DFT results

monoclinic Ni3Au3Sn2 (#6)
functional: PBE
calculated density: 12.86 g/cm³
average nearest-neighbor distance ⟨dNN⟩: 2.649 Å
lattice parameter along the a axis: 5.602 Å
b-axis lattice constant: 4.289 Å
c-axis lattice parameter: 5.628 Å
β (conventional cell): 106.4 °

diamond cubic Si (Fd-3m)
functional: PBE
calculated density: 2.282 g/cm³
average nearest-neighbor distance ⟨dNN⟩: 2.368 Å
lattice parameter along the a axis: 5.468 Å
average distance from the Si site to its 4 nearest neighbors: 2.368 Å
measured: density 2.33 g/cm³ (diamond type), a = 5.431 Å (diamond, 298 K)

tetragonal EuVO2S (#123)
functional: PBEsol
calculated density: 6.429 g/cm³
average nearest-neighbor distance ⟨dNN⟩: 2.163 Å
lattice parameter along the a axis: 3.843 Å
c-axis lattice parameter: 4.669 Å
average distance from the V site to its 4 nearest neighbors: 1.921 Å

BGaAl2Sb4 (Cm)
functional: r2SCAN
calculated density: 4.899 g/cm³
average nearest-neighbor distance ⟨dNN⟩: 2.485 Å
lattice parameter along the a axis: 13.95 Å
b-axis lattice constant: 4.180 Å
c-axis lattice parameter: 7.329 Å
β (conventional cell): 99.66 °

simple cubic Se (#221), at p = 4.5 GPa
functional: PBEsol
calculated density: 6.369 g/cm³
average nearest-neighbor distance ⟨dNN⟩: 2.741 Å
shortest interatomic distance involving Se: 2.741 Å
measured: Se (phase not stated) at ambient pressure: density 4.79 g/cm³ (one of several solid forms)

tetragonal Ba2ZrNbO6 (#123)
functional: PBEsol
calculated density: 6.506 g/cm³
average nearest-neighbor distance ⟨dNN⟩: 2.221 Å
lattice parameter along the a axis: 4.136 Å
c-axis lattice parameter: 8.278 Å
average distance from the Nb site to its 4 nearest neighbors: 2.043 Å

rhombohedral Al2Se3 (#167)
functional: PBEsol
calculated density: 4.740 g/cm³
average nearest-neighbor distance ⟨dNN⟩: 2.517 Å
lattice parameter along the a axis: 6.393 Å
c-axis lattice parameter: 17.27 Å
average distance from the Se site to its 4 nearest neighbors: 2.554 Å
measured: Al2Se3 (α): density 3.91 g/cm³

rhombohedral Sc2InAlN4 (#160), ordered R3m structure with 30% unlike-atom pairs
functional: PBEsol
calculated density: 5.513 g/cm³
average nearest-neighbor distance ⟨dNN⟩: 2.188 Å
lattice parameter along the a axis: 3.139 Å
c-axis lattice parameter: 60.95 Å

rhombohedral Y2O3 (#166)
functional: PBE
calculated density: 2.843 g/cm³
average nearest-neighbor distance ⟨dNN⟩: 2.055 Å
lattice parameter along the a axis: 6.762 Å
c-axis lattice parameter: 9.993 Å
average distance from the Y site to its 3 nearest neighbors: 2.055 Å
measured: Y2O3 (cubic, Mn2O3 type, Ia-3): density 5.01 g/cm³ (X-ray cell dimensions)

trigonal Co5PtNi4 (#156)
functional: PBEsol
calculated density: 10.88 g/cm³
average nearest-neighbor distance ⟨dNN⟩: 2.435 Å
lattice parameter along the a axis: 2.525 Å
c-axis lattice parameter: 20.03 Å
average distance from the Pt site to its 12 nearest neighbors: 2.588 Å

orthorhombic In3P2Sb (#20)
functional: PBE
calculated density: 4.957 g/cm³
average nearest-neighbor distance ⟨dNN⟩: 2.636 Å
lattice parameter along the a axis: 6.198 Å
b-axis lattice constant: 18.45 Å
c-axis lattice parameter: 6.189 Å

rock-salt SnTe (#225)
functional: rev-vdW-DF2
calculated density: 6.294 g/cm³
average nearest-neighbor distance ⟨dNN⟩: 3.191 Å
lattice parameter along the a axis: 6.382 Å
average distance from the Sn site to its 3 nearest neighbors: 3.191 Å
measured: density 6.48 g/cm³, a = 6.313 Å (fcc, 298 K)

monoclinic HfZrNi2Si4 (#6)
functional: LDA
calculated density: 7.620 g/cm³
average nearest-neighbor distance ⟨dNN⟩: 2.420 Å
lattice parameter along the a axis: 5.113 Å
b-axis lattice constant: 3.809 Å
c-axis lattice parameter: 5.588 Å
β (conventional cell): 90.06 °

orthorhombic NiCdZnO3 (#44)
functional: PBE
calculated density: 5.851 g/cm³
average nearest-neighbor distance ⟨dNN⟩: 2.020 Å
lattice parameter along the a axis: 3.400 Å
b-axis lattice constant: 3.432 Å
c-axis lattice parameter: 13.84 Å
average distance from the Ni site to its 4 nearest neighbors: 1.955 Å

WReS2Te2 (P-6m2)
functional: r²SCAN+D3(BJ)
calculated density: 8.828 g/cm³
average nearest-neighbor distance ⟨dNN⟩: 2.556 Å
lattice parameter along the a axis: 3.396 Å
c-axis lattice parameter: 12.98 Å
average distance from the W site to its 6 nearest neighbors: 2.700 Å

orthorhombic GeSiO4 (#65)
functional: PBEsol
calculated density: 5.286 g/cm³
average nearest-neighbor distance ⟨dNN⟩: 1.809 Å
lattice parameter along the a axis: 6.062 Å
b-axis lattice constant: 6.129 Å
c-axis lattice parameter: 2.785 Å
average distance from the Ge site to its 6 nearest neighbors: 1.881 Å

A15 V3Ni
functional: PBE
calculated density: 6.898 g/cm³
average nearest-neighbor distance ⟨dNN⟩: 2.404 Å
lattice parameter along the a axis: 4.670 Å
average distance from the Ni site to its 12 nearest neighbors: 2.611 Å
measured: a = 4.7 Å (Cr3Si type)

tetragonal BiCoS3 (#99)
functional: rev-vdW-DF2
calculated density: 6.107 g/cm³
average nearest-neighbor distance ⟨dNN⟩: 2.315 Å
lattice parameter along the a axis: 4.263 Å
c-axis lattice parameter: 5.448 Å
average distance from the Bi site to its 4 nearest neighbors: 2.798 Å

ZrSnSi2O8 (Immm)
functional: PBEsol
calculated density: 5.382 g/cm³
average nearest-neighbor distance ⟨dNN⟩: 1.845 Å
lattice parameter along the a axis: 5.887 Å
b-axis lattice constant: 6.360 Å
c-axis lattice parameter: 6.495 Å
average distance from the Zr site to its 6 nearest neighbors: 2.060 Å

tetragonal HfCo2Si2 (#139)
functional: PBE
calculated density: 8.773 g/cm³
average nearest-neighbor distance ⟨dNN⟩: 2.366 Å
lattice parameter along the a axis: 3.728 Å
c-axis lattice parameter: 9.605 Å
average distance from the Co site to its 4 nearest neighbors: 2.237 Å

hexagonal NbSbBr (#187)
functional: rev-vdW-DF2
calculated density: 6.929 g/cm³
average nearest-neighbor distance ⟨dNN⟩: 2.792 Å
lattice parameter along the a axis: 3.301 Å
c-axis lattice parameter: 14.96 Å
average distance from the Nb site to its 6 nearest neighbors: 2.792 Å

cubic Laves phase Mg2La
functional: r2SCAN
calculated density: 3.679 g/cm³
average nearest-neighbor distance ⟨dNN⟩: 3.283 Å
lattice parameter along the a axis: 8.781 Å
shortest interatomic distance involving Mg: 3.104 Å
measured: density 3.677 g/cm³, a = 8.787 Å (diffraction)

monoclinic Ga3AlSb4 (#7)
functional: LDA
calculated density: 5.353 g/cm³
average nearest-neighbor distance ⟨dNN⟩: 2.625 Å
lattice parameter along the a axis: 7.435 Å
b-axis lattice constant: 8.604 Å
c-axis lattice parameter: 7.434 Å
β (conventional cell): 109.4 °

anatase TiO2 (#141)
functional: PBEsol
calculated density: 3.908 g/cm³
average nearest-neighbor distance ⟨dNN⟩: 1.928 Å
lattice parameter along the a axis: 3.770 Å
c-axis lattice parameter: 9.552 Å
shortest interatomic distance involving Ti: 1.928 Å
measured: density 3.9 g/cm³ (anatase, specific gravity), a = 3.782, c = 9.502 Å (anatase, single crystal, diffraction)